First-principles data

Crystal  Space group  Case  observed  Theory  Remark  Result
Ag3BiSe4  P-43m  -  -  PET-MAD-S 1.6 (machine-learned potential)  -  volume per atom 28.5 A^3/atom
In8Sb2AsP3  Pm  -  -  r²SCAN+rVV10  -  E_form -0.12 eV atom⁻¹
Al2GaInCu4S8  Amm2  +1% uniaxial strain along [100]  -  DFT-r2SCAN  -  cell length a 7.613 Å; lattice parameter b 7.531 Å; c 10.67 Å; theoretical density 4.068 g/cc; average distance from each atom to its closest neighbor 2.292 Å; d_min(In–first shell) 2.468 Å
Sr3In2O5Te  P4/mmm  -  -  SevenNet-l3i5 (machine-learned potential)  -  polycrystalline shear modulus in the Voigt-Reuss-Hill approximation 26.73 GPa; Hill-averaged Young's modulus 71.57 GPa; second-order elastic constant C11 129.0 GPa; second-order elastic constant C12 104.1 GPa; second-order elastic constant C13 40.35 GPa; second-order elastic constant C33 85.20 GPa
C3H3BrO2  Cmc21  at 2 GPa  -  r²SCAN+rVV10  -  hole effective mass mh* harmonically averaged over directions 3.890 mₑ; median photon energy of the optical transitions 8.806 eV
Ge3Si3N8  R3  +3% uniaxial strain along [0001]  -  DFT-PBEsol  -  theoretical direct band gap 2.715 eV
Sn3GeO8  Immm  -2.4% biaxial strain in the (001) plane  -  MN15-L  -  theoretical direct band gap 2.929 eV
ZrRhPdCo  Pmmm  -  -  PET-OMat-S (machine-learned potential)  without LO-TO splitting  highest optical phonon frequency at Γ 219 cm⁻¹
HfTiVSe6  P3m1  -  -  r²SCAN+D3(BJ)  -  volume per atom 22.4 A^3/atom
CdRb2SiTe4  I-42m  -  -  DFT-r2SCAN  -  hole effective mass mh* harmonically averaged over directions 0.636 mₑ; polycrystalline shear modulus in the Voigt-Reuss-Hill approximation 9.81 GPa; Hill-averaged Young's modulus 24.96 GPa; second-order elastic constant C11 29.95 GPa; second-order elastic constant C12 11.19 GPa
CF4 phase II  -  -  a = 8.435, b = 4.32, c = 8.48 Å (diffraction, on the paper's own axes)  HSE06+D3  doubtful: two programs disagree under rVV10  cell length a 8.516 Å; lattice parameter b 4.311 Å; c 8.396 Å
AuUCsTe3  Cmcm  -  -  DFT-r2SCAN  -  volume per atom 36.5 A^3/atom
Al2Cd2Y  I4/mmm  -  -  DFT-HSE06  -  near-Fermi-level density of states (DOS, window half-width ≈ 0.2 eV) 0.198 states/eV per atom
C3H7SbO2  P-1  -  -  MACE-MPA-0 (machine-learned potential)  doubtful: it includes the strain energy of another functional's geometry  E_form -0.34 eV atom⁻¹
Al5InAg  P4/mmm  on the lattice of AgInGa5  -  DFT-r2SCAN  -  near-Fermi-level density of states (DOS, window half-width ≈ 0.2 eV) 0.349 states/eV per atom
MoV4Ta  Cmmm  -  -  HISS  -  volume per atom 14.2 A^3/atom
Sn6AgPd2  C2/m  -  -  DFT (LDA)  doubtful: it includes the strain energy of another functional's geometry  E_form -0.21 eV atom⁻¹
Cu7Sn3  C2/m  +3% uniaxial strain along [001], other dimensions held  -  DFT-r2SCAN  -  theoretical band gap 0.00 eV
SnB2VO6  R-3  -1.6% uniaxial strain along [0001]  -  DFT-HSE06  -  net magnetic moment μ 0.10 Bohr magnetons per atom
Cu2GeTe3  Fdd2  -  -  GAM  doubtful: it includes the strain energy of another functional's geometry  energy difference ΔE with respect to the Cc phase 1.24 meV per atom
Al2InSc3N6  Amm2  -  -  PET-MAD-S 1.6 (machine-learned potential)  -  volume per atom 10.6 A^3/atom
In5AgAuNi5  Cm  -  -  DFT-PBEsol  -  near-Fermi-level density of states (DOS, window half-width ≈ 0.4 eV) 0.492 states/eV per atom
Al2Ga2Lu  I4/mmm  -  -  AM05  -  theoretical band gap 0.00 eV
ScHf2In3  Cmmm  -  -  PET-MAD-S 1.6 (machine-learned potential)  -  min. optical phonon freq. at Γ (imag. as negative) 95.59 cm⁻¹
PdPt4FeP  P4/mmm  -  -  DFT (LDA)  -  net magnetic moment μ 0.00 Bohr magnetons per atom
Sc3Sb2Bi  P63/mmc  -  -  DFT-r2SCAN  -  volume per atom 26.2 A^3/atom
CuTbAs2  P4/nmm  +1.5% biaxial strain in the (001) plane  -  DFT-r2SCAN  -  theoretical band gap 0.00 eV
hexagonal Ni2Si  -  -  Ni2Si (Pnma): formation enthalpy = -141 kJ/mol (thermochemical value of Oelsen and Samson-Himmelstjerna)  DFT-r2SCAN  -  E_form -0.49 eV atom⁻¹
CrCa2O3Br  P4/nmm  -  -  rVV10  not the ground state  net magnetic moment μ 0.43 Bohr magnetons per atom
PtS  P63mc  -  PtS (cooperite, P42/mmc): formation enthalpy = -81.6 kJ/mol  DFT (LDA)  -  E_form -0.10 eV atom⁻¹
Cu21Ir2Ni  P2/m  -  -  HSE12  -  theoretical band gap 0.00 eV
NbYSe4  C2/c  -  -  DFT-r2SCAN  -  d_min(Se–first shell) 2.443 Å; largest Se–ligand distance in the first coordination shell 3.021 Å